First-principles data

| formula | space group | case | theory | remark | calculated electronic band gap [eV] | measured |
|---|---|---|---|---|---|---|
| Hf<sub>4</sub>ZnGeC<sub>2</sub> | P-6m2 | fixed Hf<sub>4</sub>AuGeC<sub>2</sub> cell | DFT (r2SCAN) | - | 0.0 | - |
| Ba3PCl3 | Pm-3m | - | TPSSh | - | 1.6 | - |
| AgCuZnSiSe<sub>4</sub> | I-4 | (100)-plane biaxial strain: -0.5% | hybrid DFT (HSE06) | - | 1.4 | - |
| InGa3As3Sb | Pm | on the lattice of InGa3P3Sb | hybrid DFT (HSE06) | - | 0.6 | - |
| ZnPbSb2 | I-42d | - | DFT (r2SCAN) | - | 0.0 | - |
| Ga4P3As | Pmm2 | - | hybrid DFT (HSE06) | - | 2.1 | GaP0.75As0.25 (alloy, F-43m): band gap = 2.12 eV (300 K, indirect, single-crystal epitaxial film, optical measurement) |
| hafnium antimonide HfSb<sub>2</sub> | I4/mcm | - | HSEsol | - | 0.0 | - |
| KNaSiF<sub>6</sub> | P312 | - | r2SCAN+SOC | - | 7.9 | - |
| InAlAsSb | P-4m2 | - | hybrid DFT (HSE06) | - | 0.9 | - |
| Ga4C3 | R-3m | - | optB88-vdW | - | 0.2 | - |
| lead tin sulfide Pb<sub>3</sub>SnS<sub>4</sub> | C2/m | (001)-plane biaxial strain: -1.5% | HSE03 | doubtful: the gap is so narrow that the bands may be crossed or inverted | 0.1 | - |
| NaLiMgTe2 | P3m1 | - | hybrid DFT (HSE06) | - | 2.7 | - |
| Mn2GeSe4 | Cmmm | on the lattice of Mn2SnSe4 | hybrid DFT (HSE06) | doubtful | 0.5 | - |
| Hf-Sn compound Hf<sub>2</sub>Sn | I4/mmm | fixed Ti<sub>2</sub>Sn cell | hybrid DFT (HSE06) | - | 0.0 | - |
| niobium bismuth antimonide Nb<sub>6</sub>BiSb | Pm-3 | - | HSEsol | - | 0.0 | - |
| rock-salt GaTe | Fm-3m | -2% uniaxial strain along [111] | hybrid DFT (HSE06) | - | 0.0 | unstrained GaTe (C2/m): band gap = 1.69 eV (298 K) |
| Zr-Ti-Cu compound ZrTiCu | Imma | - | revTPSS | - | 0.0 | - |
| Nb-Rh compound NbRh | Pm-3m | - | vdW-DF-cx+SOC | - | 0.0 | NbRh (L1_0, P4/mmm): band gap = 0 eV (a metal, no gap) |
| Sr<sub>2</sub>SeS | P4/mmm | - | HSEsol | - | 3.1 | - |
| rhodium aluminum sulfide RhAl<sub>3</sub>S<sub>6</sub> | R-3 | +1.6% [0001] uniaxial strain | MVS | - | 1.3 | - |
| lithium strontium silver oxide LiSr<sub>2</sub>AgO<sub>4</sub> | P4/mmm | - | hybrid DFT (HSE06) | - | 2.3 | - |
| rubidium silver oxide Rb<sub>3</sub>AgO<sub>2</sub> | Ibam | - | hybrid DFT (HSE06) | - | 2.8 | - |
| D019 Ni<sub>3</sub>Sn | - | (0001)-plane biaxial strain: +0.8% | hybrid DFT (HSE06) | - | 0.0 | unstrained Ni3Sn (P63/mmc): band gap = 0 eV (metallic, no gap) |
| Sn<sub>3</sub>S<sub>2</sub>Se | P4/mmm | fixed Pb<sub>3</sub>S<sub>2</sub>Se cell | HSE12s | - | 0.0 | - |